Tm2N [R-3m] by r2SCAN meta-GGA (remark: 4f moments left out; the magnetic order is undecided) -> maximum on-site magnetic moment 0.08 μ_B, magnetisation μ_0M 0.00 T, unsigned degree of spin polarisation at E_F 0.00 %, energy gain of the FM state over the most stable alternative spin configuration -3 meV per magnetic atom
Lu2UO6 [Immm] by r2SCAN meta-GGA -> bulk modulus B_0 207 GPa
Fe3Ni12Ge [Im-3m], (100) surface by r2SCAN meta-GGA -> specific surface energy 2.50 J/m²
Y2Be2SiO7 [P-42_1m], (301) surface by DFT-LDA -> specific surface energy 1.69 J/m²
Ag2ZrTe3 [C2/m] by HSE06 hybrid DFT -> computed E_g (direct) 1.08 eV, computed SOC-corrected band gap 0.77 eV
CaY2O4 [Fd-3m] by r2SCAN meta-GGA -> magnetic moment 0.00 μB/atom
Ba7Al10 [R-3m], interstitial N by r2SCAN meta-GGA -> single-atom nitrogen binding energy in the host 1.48 eV, ΔV_rel(N_i) 10.5 Å^3, change in total cell magnetisation on addition of one nitrogen atom 0.33 μ_B
Ag2HgGeTe2S2 [Pmn2_1] by r2SCAN+rVV10 -> magnetic moment 0.00 μB/atom
Y2TiN [Immm] by r2SCAN meta-GGA -> elongation of the Wulff polyhedron 1.11, equilibrium crystal shape (ECS) flatness 1.481, area-weighted mean surface energy from the Wulff construction 1.25 J/m², ΔE_f (5 nm particle) -0.731 eV per atom, degree of sphericity of the equilibrium crystal habit 0.91
Ca2Zr3O8 [C2/m] by HSE06 hybrid DFT -> ΔE_f -3.43 eV per atom
MgCd2S3 [Cmc2_1] by G0W0 with spin-orbit coupling -> computed band-gap energy 3.42 eV
orthorhombic Gd2Mo3O12 by r2SCAN meta-GGA -> ρ 4.53 g/cm³, E_compound − E_competing phases 9 meV per atom, crystal binding energy relative to isolated atoms 6.16 eV per atom [experiment: Gd2Mo3O12 (phase not stated): density 4.58 g/cm³ (single crystal)]
Gd8Al7MoO24 [P-1] by r2SCAN meta-GGA (remark: the magnetic order is undecided) -> maximum on-site magnetic moment 6.86 μ_B, magnetisation μ_0M 1.45 T, energy gain of the FM state over the most stable alternative spin configuration -16 meV per magnetic atom
AgVP2Se6 [P1] by r2SCAN+U+rVV10 -> maximum on-site magnetic moment 1.91 μ_B, magnetisation μ_0M 0.10 T, energy gain of the FM state over the most stable alternative spin configuration 1 meV per magnetic atom [experiment: AgVP2Se6 (C2): saturation moment per atom 0.15 μB (isothermal magnetization)]
Cd8Si8Sb15S [C2] by HSEsol -> ΔE_f 0.03 eV per atom
Sc3Rh4Ga [R-3m], (11-20) surface by r2SCAN meta-GGA -> E_vac − E_F 4.07 eV
omega-phase Zr, non-spin-polarized by r2SCAN meta-GGA -> ΔE_f 0.00 eV per atom
LaInO [P4/nmm] by r2SCAN meta-GGA -> computed band-gap energy 0.00 eV
Ba3ZrTi2O9 [P6_3/mmc], (11-23) surface by r2SCAN meta-GGA (remark: perhaps lowered by a distortion) -> specific surface energy 1.36 J/m²
SmPtAs [P6_3/mmc] by r2SCAN meta-GGA -> bulk modulus B_0 120 GPa
GeAs2Se4 [R-3m] by HSE06 hybrid DFT -> computed E_g (direct) 0.67 eV, computed SOC-corrected band gap 0.61 eV
LaHf2N3 [P-3m1] by r2SCAN meta-GGA -> ρ 11.10 g/cm³, E_compound − E_competing phases -22 meV per atom, crystal binding energy relative to isolated atoms 7.02 eV per atom, electronic DOS g(E_F) 0.23 per eV per atom
Zr2NiAs2 [P6_3/mmc], (10-14) surface, non-spin-polarized by r2SCAN meta-GGA -> E_vac − E_F 4.00 eV
half-Heusler MnAuSn, (310) surface by r2SCAN meta-GGA -> specific surface energy 1.10 J/m²
TiP-type HfP [P63/mmc], (10-10) surface by r2SCAN meta-GGA -> E_vac − E_F 4.06 eV
AgBiTe [C2/m], compare: mixture by DFT-LDA -> DFT-LDA atomic volume 27.28 Å³ per atom, E_form calculated within the LDA -0.007 eV per atom
YInS3 [Pnma] by HSE06 hybrid DFT -> computed E_g (direct) 2.60 eV, computed SOC-corrected band gap 2.59 eV
YCu2 [Imma] by r2SCAN meta-GGA -> G 18 GPa, E-modulus 51 GPa
SrPd2Tl2 [Pnma] by r2SCAN, harmonic -> lowest zone-center optical phonon frequency from r2SCAN (imaginary modes shown as negative) 25 cm-1, highest optical phonon frequency at the Gamma point calculated with r2SCAN without LO/TO splitting 163 cm-1, min. cell-doubling phonon freq. (r2SCAN, imaginary as negative) 15 cm-1, largest imaginary phonon frequency (r2SCAN, given as negative, 0 if none) 0 cm-1, r²SCAN maximum phonon frequency ω_max 169 cm-1, first moment of the normalized r2SCAN phonon density of states 88 cm-1
LaNbO3(TeO3) [P-1], (01-1) surface by r2SCAN meta-GGA -> specific surface energy 0.72 J/m²
MgGaAlSe4 [I-4] by HSE06 hybrid DFT -> computed band-gap energy 3.18 eV
Cu2P7 [C2/m] by an optimally tuned hybrid with spin-orbit coupling -> computed band-gap energy 1.21 eV